Ti6NbN7 (space group R-3m) by DFT-PBE -> a 3.015 Å, cell length c 52.03 Å, density 5.814 g/cm³, average nearest-neighbor distance ⟨d_NN⟩ 2.129 Å, shortest Ti nearest-neighbour distance 2.112 Å, longest Ti bond length in the first coordination shell 2.129 Å
monoclinic Sn2OF2 (space group No. 12), +1.6% biaxial strain in the (100) plane by rev-vdW-DF2 -> cell volume per atom 19.0 Å^3/atom [expt.: unstrained Sn2OF2 (C2/m): volume = 18.87 Å³/atom (diffraction)]
rhombohedral YIn2AlO6 (space group No. 146), +1.6% uniaxial strain along [0001] by AM05 -> CBM effective mass 0.31 m_0
LiNbO3-type manganese titanate by DFT-PBEsol -> a 5.117 Å, cell length c 13.84 Å, density 4.786 g/cm³, average nearest-neighbor distance ⟨d_NN⟩ 1.919 Å, shortest Mn nearest-neighbour distance 2.057 Å, longest Mn bond length in the first coordination shell 2.199 Å [expt.: a = 5.205, c = 13.699 Å (II, 298 K), density = 4.68 g/cm³ (LiNbO3 structure (MnTiO3-II))]
hexagonal Sc3RhCo2Sn3 (space group No. 189) by DFT-PBE -> cell volume per atom 18.3 Å^3/atom
monoclinic Hf3Zr3CN5 (space group No. 10) by PET-MAD-S 1.6 (machine-learned potential) -> Voigt–Reuss–Hill shear modulus 141.1 GPa, E_Hill 346.4 GPa, ν_H 0.228, polycrystalline longitudinal sound velocity 6.254 km s⁻¹, v_t (polycrystal) 3.714 km s⁻¹, Θ_D (elastic) 534.0 K
cubic ordered Mg0.5Zn0.5In2O4 (space group No. 216) by mBJ (remark: doubtful) -> harmonic average of the effective mass of holes over crystal directions 2.152 m_0
zinc-blende ZnS by DFT-PBEsol -> relative permittivity ε_r (electronic contribution, averaged over directions) 6.095, zero-frequency electronic refractive index (directional average) 2.469, Δn (n_e − n_o) 0.000 [expt.: electronic permittivity = 5.07 (zincblende), refractive index = 2.37 (zincblende, average index); ZnS (wurtzite, P63mc): size of the birefringence = 0.004 (single crystal, at 1400 nm)]
monoclinic AuAlO3 (space group No. 15) by DFT-r2SCAN (remark: doubtful: it includes the strain energy of another functional's geometry) -> ΔH_f -1.51 eV per atom
monoclinic ordered In0.75Ga0.25N (space group No. 6), +1.6% uniaxial strain along [010], other dimensions held by GFN1-xTB (tight binding) -> strain-induced change in total energy 1.620 meV/atom, uniaxial stress σ (positive in tension) 1.975 GPa
trigonal Zr8Mo4CN3 (space group No. 164) by DFT-PBEsol (remark: without LO-TO splitting) -> top zone-centre optical mode 552 cm-1
monoclinic CdAl4O7 (space group No. 15), +2.4% uniaxial strain along [100], other dimensions held by WC -> CBM effective mass 0.40 m_0